DFT results

LaCe₂Sn₃Bi₆ in C2/m, +2% uniaxial strain along [010] | hybrid DFT (HSE06) | calculated bandgap energy: 0.0 eV
Sc2ZnSnN4 in Pm | PET-OMAD-S (machine-learned potential) | V/N: 14 Å³/atom
IrNiZn₆ in Pmm2 | MACE-MPA-0 (machine-learned potential) | Hill shear modulus: 40.40 GPa | VRH Young's modulus: 108.9 GPa | νH: 0.348 | polycrystalline P-wave velocity: 4.205 km/s | polycrystalline transverse sound velocity: 2.033 km/s | ΘD (elastic): 284.6 K
Cu₄Sb₆N₁₂O in I4̄3m | DFT (r2SCAN) | DOS within ~0.4 eV of EF: 0.655 states/eV per atom
Ca₂HfTiO₆ in I4/m, +0.8% uniaxial strain along [100] | hybrid DFT (HSE06) | calculated bandgap energy: 4.6 eV
Sr2CuFeO3Se in P4/nmm | DFT (r2SCAN) | magnetization M: 0.6 μB per atom
CsCuZnSe₂ in Cmme | DFT (r2SCAN) | calculated bandgap energy: 2.3 eV
HfTiZr₂Ta₄Ge₄ in P4mm, -2% uniaxial strain along [100] | DFT (PBEsol) | DOS within ~0.4 eV of EF: 0.527 states/eV per atom | strain energy per atom: 1.411 meV per atom | uniaxial stress (+ tensile, − compressive): -1.115 GPa
4H-ZnS, +2% uniaxial strain along [0001] | DFT (PBEsol) | average strain perpendicular to the loading direction: -0.481 %
In₅AlP₄As₂ in P3m1 | HSEsol | calculated bandgap energy: 1.0 eV
NiCr2SnO6 in R3, +1.5% biaxial strain in the (11-20) plane, other dimensions held | PBEsol+DMFT | calculated bandgap energy: 2.7 eV
NaAlSiO₄ in I4̄, I-4 order with 33% unlike pairs | revTPSS (remark: doubtful: it includes the strain energy of another functional's geometry) | total energy minus that of the I4̄ configuration in which 100% of pairs are unlike: 87.31 meV per atom
FrCu₃S₂ in P3̄m1 | DFT (PBEsol) (remark: without LO-TO splitting) | top zone-centre optical mode: 436 cm-1
UCu₂Si₂ in I4/mmm | PBEsol+SOC | magnetization M: 0.0 μB per atom [experiment: saturation moment per atom = 0.35 μB (single crystal, 2 K, magnetisation)]
NbPtCu4 in F-43m, +3.6% biaxial strain in the (001) plane, other dimensions held | DFT (r2SCAN) | DOS within ~0.2 eV of EF: 0.583 states/eV per atom | strain energy per atom: 42.74 meV per atom | average in-plane normal stress (+ tensile, − compressive): 13.79 GPa
MnI₂ in C2/m, on the lattice of MnAt2 | HSE06+D3(BJ) | electron effective mass m*: 0.63 mₑ
Ta3Co7MoAl in P3m1 | hybrid DFT (HSE06) | magnetization M: 1.3 μB per atom
Rb2Ga2As2O in C2/m | DFT (PBEsol) (remark: without LO-TO splitting) | top zone-centre optical mode: 614 cm-1
C2Cl4N3P in Cmcm | r²SCAN+D3(BJ) (remark: doubtful) | electron effective mass m*: 4.38 mₑ
In2BiSe in R-3m | MACE-MPA-0 (machine-learned potential) | K0: 38 GPa
MgTaCo₆ in P4/mmm | hybrid DFT (HSE06) | formation energy per atom: 0.0 eV/atom
BaCd₄GeSi₂ in P4/mmm | DFT (PBEsol) | lowest zone-center optical phonon frequency (negative if imaginary): 42.57 cm-1
Y₃Au₂Ag₃ in P6̄2m, +2% uniaxial strain along [11-20] | DFT (r2SCAN) | lattice parameter a: 7.467 Å | unit cell dimension c: 3.730 Å | D_calc: 8.960 g/cm^3 | mean NN distance: 2.938 Å | smallest first-neighbour distance of yttrium: 2.950 Å | largest Y–ligand distance in the first coordination shell: 3.421 Å
TiGeO₄ in I4̄m2 | DFT (PBEsol) | formation energy per atom: -2.4 eV/atom
Ba2PtNiSb2 in P-6m2 | MACE-MPA-0 (machine-learned potential) | stiffness matrix element C44: 21.64 GPa | νH: 0.313 | polycrystalline P-wave velocity: 3.292 km/s | polycrystalline transverse sound velocity: 1.717 km/s | ΘD (elastic): 185.3 K
Mn₇Al₂ in P3̄m1 | PET-OMat-S (machine-learned potential) | lowest zone-center optical phonon frequency (negative if imaginary): 129.4 cm-1
Hf5Co4Ge in P4/mmm | PET-OMat-S (machine-learned potential) | formation energy per atom: -0.4 eV/atom
CdSn₃O₄ in I4mm | DFT (r2SCAN) | electron effective mass m*: 0.69 mₑ
WPo₃Se₈ in R3̄m | rMS-RPBEl (remark: doubtful: it includes the strain energy of another functional's geometry) | formation energy per atom: 0.0 eV/atom
C₄H₉NO₂Se in P1̄, -0.5% uniaxial strain along [010] | r²SCAN+D3(BJ)+SOC | calculated Eg^dir: 4.385 eV
BeZn₃Te₄ in I4̄2m | r²SCAN0 | calculated bandgap energy: 3.6 eV
C₁₄H₈AuAs₆O₂ in P1̄, at 3 GPa | rVV10 | DOS within ~0.4 eV of EF: 0.120 states/eV per atom